crystal, symmetry, case, method, remark, result, experimental value
W2SO5, P4mm, -, r²SCAN, -, hole mass (harmonic mean over directions) 1.320 m_e; shear modulus (Hill average) 39.98 GPa; Young's modulus (Hill average) 96.07 GPa; Poisson's ratio (Hill average) 0.202, -
orthorhombic PbSn₃Te₂Se₂, Cmmm, -, LDA, doubtful: it includes the strain energy of another functional's geometry, energy of mixing from PbSn3Te4 and PbSn3Se4 in the Cmmm structure 41.69 meV/atom, -
cubic BaSrIn, F-43m, "(110) slab, 14.4 Å thin film", LDA, -, calculated band gap 0.00 eV, -
tetragonal TiNb₂Ga₄, I4/mmm, -, PBEsol, -, density of states within about 0.4 eV of the Fermi level 0.413 states/eV per atom, -
cubic HfPo, Fm-3m, "(001) slab, 8.9 Å thin film", GAM, doubtful, density of states within about 0.2 eV of the Fermi level 1.380 states/eV per atom, -
hexagonal HfZrCTe, P6₃mc, "neutral tellurium-site vacancy (VTe), relative to the pure elements, supercell of 32 atoms", PET-OMAD-S (machine-learned potential), -, defect formation energy 2.54 eV, -
triclinic Pb₃CdSn₃Te₇, P1, -, HSE06, -, calculated widest gap near the Fermi level 0.615 eV; calculated gap between filled and empty levels 0.615 eV, -
orthorhombic Mg₂Zn₆Se₃STe₄, Fmm2, -, SevenNet-l3i5 (machine-learned potential), -, volume 27.0 Å³/atom, -
monoclinic Sc₅ZrSb₆, C2/m, "(010) slab, 18.4 Å thin film", HSE06, -, work function 3.91 eV, -
SrCaNb2O6, I-42m, "(100) surface, 11.2 Å film", HSE06, doubtful: it includes the strain energy of another functional's geometry, surface energy 1.27 J/m2, -
tetragonal Mg₄Ga₂N, I4₁/amd, "neutral nitrogen self-interstitial (Nᵢ), 28-site supercell", LDA, -, density of states within about 0.4 eV of the Fermi level 0.196 states/eV per atom, -
tetragonal Sc₂Cu₂In, P4/mbm, "(100) slab, 10.7 Å thin film", r²SCAN, -, work function 3.50 eV, -
orthorhombic CrSeI, Pmmn, "ultrathin sheet, 1L nanosheet", HSEsol, -, calculated band gap 0.97 eV, -
monoclinic Y₃Ag₃Ga₈, C2/m, "lutetium-on-yttrium substitution (LuY) (17-fold site), 1/6 substitution", PBEsol, -, density of states within about 0.4 eV of the Fermi level 0.289 states/eV per atom, -
cubic YRhSb, F-43m, "(110) slab, 11.4 Å thin film", r²SCAN, -, surface energy 1.10 J/m2, -
orthorhombic Sr₂SnO₄, Cmce, -, AM05, -, calculated widest gap near the Fermi level 3.013 eV; calculated gap between filled and empty levels 3.013 eV, "optical gap = 4.6 eV (roughly, at an unstated temperature, by optical absorption)"